DFT results

With PBE+D3(BJ), we obtain for Sn2SSe3 (space group P3m1, trigonal) a density of 5.652 g/cm³, a mean distance to the nearest neighbour of 2.686 Å, a lattice constant a of 3.797 Å, a lattice constant c of 11.91 Å and a mean distance from the Sn site to its 6 nearest neighbours of 2.694 Å. Calculations on Al2TeSe (space group R3m, rhombohedral) with PBE+D3(BJ) yield a density of 3.949 g/cm³, a mean distance to the nearest neighbour of 2.549 Å, a lattice constant a of 3.902 Å, a lattice constant c of 24.92 Å and a mean distance from the Al site to its 4 nearest neighbours of 2.565 Å. Calculations on SnHgSTe (space group Pmn21, orthorhombic) with rev-vdW-DF2 yield a density of 6.472 g/cm³, a mean distance to the nearest neighbour of 2.737 Å, a lattice constant a of 4.259 Å, a lattice constant b of 11.82 Å, a lattice constant c of 4.882 Å and a mean distance from the Hg site to its 3 nearest neighbours of 2.541 Å. With PBE+D3(BJ), we obtain for ScPSe2Te2 (space group P-6m2, hexagonal) a density of 5.742 g/cm³, a mean distance to the nearest neighbour of 2.733 Å, a lattice constant a of 3.683 Å, a lattice constant c of 12.04 Å and a mean distance from the P site to its 6 nearest neighbours of 2.807 Å. Calculations on PtCo3Ge2Si2 (space group Amm2, orthorhombic) with DFT (PBE) yield a density of 9.191 g/cm³, a mean distance to the nearest neighbour of 2.403 Å, a lattice constant a of 3.521 Å, a lattice constant b of 5.921 Å, a lattice constant c of 9.936 Å and a mean distance from the Co site to its first shell of neighbours of 2.562 Å. With r2SCAN meta-GGA, we obtain for ZrSi3C4 (space group P3m1, trigonal) a density of 3.947 g/cm³, a mean distance to the nearest neighbour of 1.936 Å, a lattice constant a of 3.183 Å, a lattice constant c of 21.43 Å and a mean distance from the Zr site to its 4 nearest neighbours of 2.124 Å. With rev-vdW-DF2, we obtain for MnGeSSe (space group Pmn21) a density of 4.995 g/cm³, a mean distance to the nearest neighbour of 2.549 Å, a lattice constant a of 3.855 Å, a lattice constant b of 10.68 Å, a lattice constant c of 3.853 Å and a mean distance from the Mn site to its 3 nearest neighbours of 2.606 Å. With r2SCAN meta-GGA, we obtain for SnCd3Se2Te2 (space group C2/m, monoclinic) a density of 6.772 g/cm³, a mean distance to the nearest neighbour of 2.893 Å, a lattice constant a of 13.97 Å, a lattice constant b of 4.224 Å, a lattice constant c of 7.333 Å and a β of the conventional cell of 99.87 °. Calculations on NbCrB7C (space group Pm) with DFT (PBEsol) yield a density of 4.870 g/cm³, a mean distance to the nearest neighbour of 1.816 Å, a lattice constant a of 4.880 Å, a lattice constant b of 2.883 Å, a lattice constant c of 5.636 Å and a β of the conventional cell of 90.46 °. With rVV10, we obtain for GeGa2Te4 (space group R3m, rhombohedral) a density of 6.005 g/cm³, a mean distance to the nearest neighbour of 2.840 Å, a lattice constant a of 4.146 Å, a lattice constant c of 40.26 Å and a mean distance from the Ga site to its 6 nearest neighbours of 2.927 Å. Calculations on Pt2SnSi (space group Pmc21, orthorhombic) with DFT (PBEsol) yield a density of 12.82 g/cm³, a mean distance to the nearest neighbour of 2.433 Å, a lattice constant a of 3.764 Å, a lattice constant b of 6.360 Å, a lattice constant c of 5.811 Å and a mean distance from the Sn site to its 8 nearest neighbours of 2.828 Å. With DFT-LDA, we obtain for Ti4PtZn (space group C2/m, monoclinic) a density of 8.313 g/cm³, a mean distance to the nearest neighbour of 2.671 Å, a lattice constant a of 10.12 Å, a lattice constant b of 3.091 Å, a lattice constant c of 6.041 Å and a β of the conventional cell of 107.2 °. Calculations on GeHf2N4 (space group Pm) with DFT (PBE) yield a density of 7.626 g/cm³, a mean distance to the nearest neighbour of 1.959 Å, a lattice constant a of 8.157 Å, a lattice constant b of 3.386 Å, a lattice constant c of 8.613 Å and a β of the conventional cell of 117.2 °. As measured, Nb (Im-3m) has a density of 8.6 g/cm³ (bcc, 293 K) and a = 3.3 Å (bcc, 293 K). Calculations on Nb with DFT (PBE) yield a density of 8.530 g/cm³, a mean distance to the nearest neighbour of 2.864 Å, a lattice constant a of 3.307 Å and a mean distance from the Nb site to its 8 nearest neighbours of 2.864 Å. Calculations on NbWV2Si4 (space group Pmm2, orthorhombic) with DFT (PBEsol) yield a density of 7.287 g/cm³, a mean distance to the nearest neighbour of 2.546 Å, a lattice constant a of 3.066 Å, a lattice constant b of 7.802 Å, a lattice constant c of 4.677 Å and a mean distance from the W site to its 12 nearest neighbours of 2.719 Å. With DFT (PBEsol), we obtain for CaSi6N8 (space group Imm2) a density of 3.021 g/cm³, a mean distance to the nearest neighbour of 1.763 Å, a lattice constant a of 7.918 Å, a lattice constant b of 9.249 Å, a lattice constant c of 4.814 Å and a mean distance from the Ca site to its 2 nearest neighbours of 2.367 Å. Experimentally, MoP (P-6m2) has a density of 7.34 g/cm³ and a = 3.23, c = 3.2 Å (WC type). With DFT (PBEsol), we obtain for MoP (space group P-6m2) a density of 7.471 g/cm³, a mean distance to the nearest neighbour of 2.437 Å, a lattice constant a of 3.206 Å, a lattice constant c of 3.170 Å and a mean distance from the P site to its 6 nearest neighbours of 2.437 Å. Experiment gives Ta2O5 (phase not stated) a density of 8.2 g/cm³ (given as specific gravity). With DFT (PBE), we obtain for Ta2O5 (space group Pmmn, orthorhombic) a density of 7.412 g/cm³, a mean distance to the nearest neighbour of 1.930 Å, a lattice constant a of 3.870 Å, a lattice constant b of 13.13 Å, a lattice constant c of 3.898 Å and a shortest distance from Ta to another atom of 1.897 Å. Calculations on CdPbSeTe (space group P3m1, trigonal) with DFT (PBEsol) yield a density of 5.954 g/cm³, a mean distance to the nearest neighbour of 2.756 Å, a lattice constant a of 4.653 Å and a mean distance from the Pb site to its 4 nearest neighbours of 2.974 Å. Calculations on PtNiSn2 (space group P-3m1, trigonal) with DFT (PBE) yield a density of 10.62 g/cm³, a mean distance to the nearest neighbour of 2.655 Å, a lattice constant a of 4.094 Å, a lattice constant c of 5.289 Å and a mean distance from the Pt site to its 8 nearest neighbours of 2.727 Å. With DFT (PBE), we obtain for IrCoSi2 (space group Pmc21) a density of 9.888 g/cm³, a mean distance to the nearest neighbour of 2.309 Å, a lattice constant a of 3.025 Å, a lattice constant b of 6.215 Å, a lattice constant c of 5.490 Å and a mean distance from the Co site to its 10 nearest neighbours of 2.539 Å. Measurements on MnAu (Pm-3m) find a = 3.255 Å (β, CsCl type). With DFT (PBEsol), we obtain for MnAu (space group Pm-3m, cubic) (remark: not the ground state) a density of 13.31 g/cm³, a mean distance to the nearest neighbour of 2.733 Å, a lattice constant a of 3.155 Å and a mean distance from the Au site to its 8 nearest neighbours of 2.733 Å. Calculations on SrPbNb2O6 (space group P4/mmm) with r2SCAN meta-GGA yield a density of 7.216 g/cm³, a mean distance to the nearest neighbour of 2.185 Å, a lattice constant a of 4.043 Å, a lattice constant c of 8.118 Å and a mean distance from the Nb site to its 6 nearest neighbours of 2.024 Å. With DFT (PBEsol), we obtain for VNbO4 (space group Cmmm) a density of 5.341 g/cm³, a mean distance to the nearest neighbour of 1.972 Å, a lattice constant a of 6.567 Å, a lattice constant b of 6.659 Å, a lattice constant c of 2.956 Å and a mean distance from the V site to its 6 nearest neighbours of 1.967 Å. Calculations on Sb2GaP3 (space group P3m1, trigonal) with DFT (PBE) yield a density of 3.731 g/cm³, a mean distance to the nearest neighbour of 2.510 Å, a lattice constant a of 3.822 Å, a lattice constant c of 14.29 Å and a mean distance from the Sb site to its 4 nearest neighbours of 2.920 Å. Calculations on LaTaO4 (space group P-4m2, tetragonal) with r2SCAN meta-GGA yield a density of 8.470 g/cm³, a mean distance to the nearest neighbour of 2.159 Å, a lattice constant a of 3.616 Å, a lattice constant c of 5.757 Å and a mean distance from the La site to its 4 nearest neighbours of 2.290 Å. Calculations on In2BP2As (space group Imm2, orthorhombic) with DFT-LDA yield a density of 5.140 g/cm³, a mean distance to the nearest neighbour of 2.174 Å, a lattice constant a of 3.809 Å, a lattice constant b of 11.45 Å, a lattice constant c of 5.592 Å and a mean distance from the B site to its 4 nearest neighbours of 2.079 Å. Calculations on ScInBN3 (space group P-3m1, trigonal) with r2SCAN meta-GGA yield a density of 4.593 g/cm³, a lattice constant a of 3.713 Å, a lattice constant c of 12.88 Å and a mean distance from the In site to its 5 nearest neighbours of 2.366 Å. In experiments on unstrained PbSnO3 (phase not stated), the density is 8.1 g/cm³. Calculations on cubic perovskite PbSnO3 (space group Pm-3m) (-2% uniaxial strain along [001]) with DFT (PBEsol) yield a density of 9.263 g/cm³, a mean distance to the nearest neighbour of 2.190 Å, a shortest distance from Sn to its first shell of neighbours of 1.997 Å, a longest distance from Sn to its first shell of neighbours of 2.048 Å and a mean transverse strain of 0.527 %. With rev-vdW-DF2, we obtain for NbMo3Te8 (space group P-6m2) a density of 7.564 g/cm³, a mean distance to the nearest neighbour of 2.750 Å, a lattice constant a of 3.567 Å and a mean distance from the Nb site to its 6 nearest neighbours of 2.788 Å. Calculations on Ta2NbWSe8 (space group P-1, triclinic) with DFT (PBEsol) yield a density of 8.475 g/cm³, a mean distance to the nearest neighbour of 2.527 Å, a lattice constant a of 5.723 Å, a lattice constant b of 6.728 Å, a lattice constant c of 7.286 Å and a mean distance from the Se site to its 3 nearest neighbours of 2.545 Å. Measurements on YNiGe3 (Cmmm) find a = 4.054, b = 21.52, c = 4.062 Å (orthorhombic SmNiGe3-type, 300 K, Cmmm setting, powder x-ray diffraction with Si reference, on the paper's own axes). Calculations on YNiGe3 (space group Cmmm) with DFT (PBEsol) yield a density of 6.926 g/cm³, a mean distance to the nearest neighbour of 2.443 Å, a lattice constant a of 4.037 Å, a lattice constant b of 21.46 Å, a lattice constant c of 4.045 Å and a mean distance from the Ge site to its 3 nearest neighbours of 2.383 Å.